Simulation summary

With r²SCAN, we obtain for ThNTe in P4/nmm, tetragonal an average volume per atom of 23 Å3/atom.

Calculations on potassium cadmium telluride (K₂Cd₃Te₄) in P-3m1, trigonal with r²SCAN+rVV10 yield an average volume per atom of 35 Å3/atom.

With r²SCAN, we obtain for W8MnAl in Cmmm an average volume per atom of 16 Å3/atom.

Calculations on AlB2-type magnesium diboride with GGA-PBEsol yield an average volume per atom of 9 Å3/atom. Experiment gives it a volume of 9.68 Å³/atom (diffraction).

With r²SCAN, we obtain for Ba5PtAuAl18 in Cm an average volume per atom of 23 Å3/atom.

With r²SCANh, we obtain for lanthanum gallium oxide (La₂Ga₄O₉) in Pnma, orthorhombic an average volume per atom of 13 Å3/atom.

Calculations on (CH₄)₃(S₆) in P1, triclinic (without spin polarization) with r²SCAN+rVV10 yield an average volume per atom of 13 Å3/atom.

With GGA-PBEsol, we obtain for NaCl-type ThGe an average volume per atom of 27 Å3/atom. In experiments on it, the volume is 27.63 Å³/atom (diffraction).